K2B2Se7 (C2/c): theory against experiment

Volume
- calculated, r2SCAN meta-GGA: 26.89 Å³/atom
- calculated, r2SCAN+rVV10: 25.76 Å³/atom
- lab: 25.83 Å³/atom (diffraction)